{"compound": "Ba2HgO3", "space_group": "C2/c", "method": "DFT (PBE)", "m_e* [m₀]": 0.44}
{"compound": "IrO2", "system": "isolated sheet, +2% biaxial strain in its plane", "method": "DFT (PBEsol)", "density of states within about 0.2 eV of the Fermi energy [states/eV per atom]": 0.896, "mean normal membrane stress (tension positive) [N/m]": 3.792}
{"compound": "SnPtSe4", "space_group": "P-3m1", "system": "-0.75% biaxial strain in the (0001) plane", "method": "vdW-DF-cx", "density of states within about 0.2 eV of the Fermi energy [states/eV per atom]": 0.124, "strain energy [meV per atom]": 0.844, "direction-averaged in-plane stress σ_ip (positive for tension) [GPa]": -0.939}
{"compound": "V2SiGe3", "space_group": "Amm2, #38", "method": "PBE+SOC", "density of states within about 0.2 eV of the Fermi energy [states/eV per atom]": 0.449}
{"compound": "GaSb", "space_group": "F-43m, #216", "system": "on the lattice of InSb", "experimental value": "unstrained GaSb (zincblende, F-43m): bulk modulus = 57 GPa", "method": "PET-MAD-S 1.6 (machine-learned potential)", "B_0 [GPa]": 24}
{"compound": "Al2PAs", "space_group": "P-4m2, #115", "system": "on the lattice of Ga2PAs", "method": "HSE06@PBE", "computed E_g^dir [eV]": 2.087}
{"compound": "BiSbS3", "system": "isolated sheet, +3% biaxial strain in its plane", "method": "HSE06@PBE", "computed band gap [eV]": 1.2}
{"compound": "alpha-Hg2MoO4", "system": "+2.4% uniaxial strain along [001], other dimensions held", "method": "HSE06@PBE", "computed E_g^dir [eV]": 2.732}
{"compound": "TlBiSeTe", "space_group": "R3m, #160", "method": "PBE0@PBE", "computed E_g^dir [eV]": 0.862}
{"compound": "InAl3P2As2", "space_group": "Pmm2", "system": "+0.8% uniaxial strain along [100]", "method": "PBEsol+D3", "m_e* [m₀]": 0.32}
{"compound": "3C-SiC", "system": "at 4 GPa", "experimental value": "SiC (F-43m) at ambient pressure: volume = 10.35 Å³/atom (diffraction)", "method": "DFT (PBE)", "volume [Å³/atom]": 10}
{"compound": "Sc3Al2N5", "space_group": "C2/m", "system": "+1.5% uniaxial strain along [100], other dimensions held", "method": "DFT (PBEsol)", "mean distance to the closest neighbouring atom [angstrom]": 2.121, "shortest center-to-vertex distance in the Al coordination polyhedron [angstrom]": 2.086, "longest Al–neighbour distance in the first coordination sphere [angstrom]": 2.233}
{"compound": "ZrMo3S8", "space_group": "Pmm2, #25", "system": "+2.4% biaxial strain in the (010) plane", "method": "PBE+D3(BJ)", "longest Zr–neighbour distance in the first coordination sphere [angstrom]": 2.581, "lattice strain Δd/d_0 of the (010) planes [%]": -0.850}
{"compound": "Zr3Si3N8", "space_group": "P-6, #174", "method": "DFT (r2SCAN)", "m_e* [m₀]": 0.48}
{"compound": "CuGa2SiN4", "space_group": "P-6m2", "method": "RPBE", "density of states within about 0.2 eV of the Fermi energy [states/eV per atom]": 0.174}
{"compound": "Sn2Te3S", "space_group": "Cm, #8", "system": "-3% biaxial strain in the (010) plane", "method": "LAK", "density of states within about 0.4 eV of the Fermi energy [states/eV per atom]": 0.349}
{"compound": "YAl4BN6", "space_group": "P3m1, #156", "system": "at 6 GPa", "method": "revPBE", "remark": "doubtful", "m_e* [m₀]": 2.13}
{"compound": "Mo", "space_group": "Fm-3m", "experimental value": "Mo (Im-3m): shear modulus = 125.6 GPa, Young's modulus = 324 GPa (wire); Mo (bcc, Im-3m): Poisson's ratio = 0.321 (293 K)", "method": "EAM (force field)", "remark": "doubtful: the cell is unstable against strain in DFT", "Hill-averaged shear modulus G_H [GPa]": 53.40, "E_Hill [GPa]": 141.4, "c11 [GPa]": 174.8, "c12 [GPa]": 113.8, "c44 [GPa]": 77.71, "ν_VRH": 0.324}
{"compound": "TiNbO4", "space_group": "I-4m2, #119", "method": "DFT (PBEsol)", "unit cell dimension a [angstrom]": 3.907, "unit-cell parameter c [angstrom]": 9.530, "theoretical density [g cm⁻³]": 4.674, "mean distance to the closest neighbouring atom [angstrom]": 1.989, "shortest center-to-vertex distance in the Ti coordination polyhedron [angstrom]": 1.988, "longest Ti–neighbour distance in the first coordination sphere [angstrom]": 2.008}
{"compound": "In3AlO6", "space_group": "R3, #146", "method": "DFT (PBE)", "unit cell dimension a [angstrom]": 5.384, "unit-cell parameter c [angstrom]": 14.25, "theoretical density [g cm⁻³]": 6.509, "mean distance to the closest neighbouring atom [angstrom]": 2.018, "shortest center-to-vertex distance in the Al coordination polyhedron [angstrom]": 1.939, "longest Al–neighbour distance in the first coordination sphere [angstrom]": 2.007}
{"compound": "B27 FeB", "system": "spins alternating (010) planes", "experimental value": "FeB (Pnma): ordered moment = 1.1 μB (for Fe, 4 K, magnetisation)", "method": "AM05", "density of states within about 0.2 eV of the Fermi energy [states/eV per atom]": 0.967, "largest atomic spin magnetic moment [Bohr magnetons]": 0.932, "ΔE relative to the FM-initialized calculation [meV per Fe atom]": 64.41}
{"compound": "B-Nb2O5", "space_group": "C2/c, #15", "system": "+1.6% uniaxial strain along [010]", "experimental value": "unstrained Nb2O5 (C2/c): volume = 11.91 Å³/atom (diffraction)", "method": "DFT (r2SCAN)", "volume [Å³/atom]": 12}
{"compound": "CoPdNi", "space_group": "P3m1", "method": "DFT (PBEsol)", "magnetization M [μB per atom]": 0.9}
{"compound": "vacancy-ordered double perovskite Rb2TiCl6", "space_group": "Fm-3m, #225", "method": "hybrid DFT (HSE06)", "computed band gap [eV]": 3.5}
{"compound": "NiCu8Al3", "space_group": "I-4m2, #119", "system": "on the lattice of NiCu8Sn3", "method": "DFT (PBEsol)", "density of states within about 0.4 eV of the Fermi energy [states/eV per atom]": 0.354}
{"compound": "Ti4CN3", "space_group": "Cmmm, #65", "system": "+2% biaxial strain in the (001) plane, other dimensions held", "method": "DFT (r2SCAN)", "density of states within about 0.2 eV of the Fermi energy [states/eV per atom]": 0.370, "strain energy [meV per atom]": 15.63, "direction-averaged in-plane stress σ_ip (positive for tension) [GPa]": 12.77}
{"compound": "Zn4TeSSe2", "space_group": "P3m1, #156", "system": "-2% biaxial strain in the (0001) plane", "method": "DFT-LDA", "strain energy [meV per atom]": 8.629, "direction-averaged in-plane stress σ_ip (positive for tension) [GPa]": -2.972}
{"compound": "TiCoCuAl", "space_group": "P4mm, #99", "method": "DFT (PBE)", "remark": "without LO-TO splitting", "highest optical phonon frequency at Γ [cm⁻¹]": 309}
{"compound": "ScVAs2Br2", "space_group": "Pm, #6", "system": "+1% uniaxial strain along [010]", "method": "GW (G0W0 from PBE)", "computed band gap [eV]": 1.0}
{"compound": "Ni2SeS", "space_group": "P-6m2, #187", "system": "+3% uniaxial strain along [1-100]", "method": "vdW-DF-cx", "density of states within about 0.2 eV of the Fermi energy [states/eV per atom]": 0.644, "average band velocity magnitude at E_F [10⁵ m/s]": 3.567}
{"compound": "Bi2S3", "system": "isolated sheet, -2% biaxial strain in its plane", "method": "DFT (r2SCAN)", "IP [eV]": 6.1}
{"compound": "GaAlO3", "space_group": "Cm, #8", "system": "at 6 GPa", "method": "DFT (PBEsol)", "longest Ga–neighbour distance in the first coordination sphere [angstrom]": 2.056, "volumetric strain [%]": -3.103}